Computed values

Crystal & Space group & System & Method & Remark & Ionization energy [eV] & experimental value \\
\hline
CaNb2O6 & Pbcn & (100) surface, ending in half a plane of Ca over O, from the bulk band edges & r2SCAN meta-GGA & - & 4.0 & - \\
Sc₂Sr₃O₆ & I4/mmm, No. 139 & (103) face, Sr termination above 2 O, from the bulk band edges & r2SCAN meta-GGA & - & 3.5 & - \\
P₂O₅ & Fdd2, No. 43 & (010) face, half a layer of O termination above O and P, from the bulk band edges & r2SCAN meta-GGA & - & 10.4 & - \\
chalcopyrite InGaP2 & I-42d & (110) surface, ending in P over InGa, from the bulk band edges & HSE06 hybrid DFT & - & 5.7 & - \\
Ho₄Ba₃O₉ & R32, No. 155 & (0001) face, Ho termination above 3 O, from the bulk band edges & r2SCAN meta-GGA & 4f levels left out & 2.2 & - \\
Sb₂Se₂S & R-3m, No. 166 & (0001) face, Se termination above Sb, from the bulk band edges & HSE06 hybrid DFT & - & 5.2 & - \\
AgInSeS & I212121 & (110) surface, ending in S over AgIn, from the bulk band edges & HSE06 hybrid DFT & - & 6.2 & - \\
ordered Sr₀.₇₅Ca₀.₂₅O & Cmmm, No. 65 & (010) face, SrCaO₂ termination above Sr₂O₂, from the bulk band edges & HSE06 hybrid DFT & - & 4.9 & - \\
rhombohedral Sb₂Se₃ & R-3m, No. 166 & (01-111) face, Se (out of SbSe) termination above Sb (out of SbSe) and Se, from the bulk band edges & HSE06 hybrid DFT & - & 4.7 & Sb2Se3 (orthorhombic, Pbnm setting, Pnma): ionisation energy 5.13 eV ((100) face, XPS valence band edge and secondary electron cut-off) \\
BaBi2S4 & Cmcm & (001) surface, ending in BaS over S, from the bulk band edges & r2SCAN+rVV10 & - & 4.6 & - \\
chalcopyrite CdGeAs₂ & - & (101) face, half a layer of As termination above Cd, from the bulk band edges & r2SCAN+rVV10 & - & 4.6 & - \\
ZnMg₂LaP₃ & P6₃/mmc, No. 194 & (10-10) face, Mg₂P (out of Mg₂ZnP₃) termination above ZnP₂ (out of Mg₂ZnP₃) and 2 La, from the bulk band edges & r2SCAN meta-GGA & - & 4.5 & - \\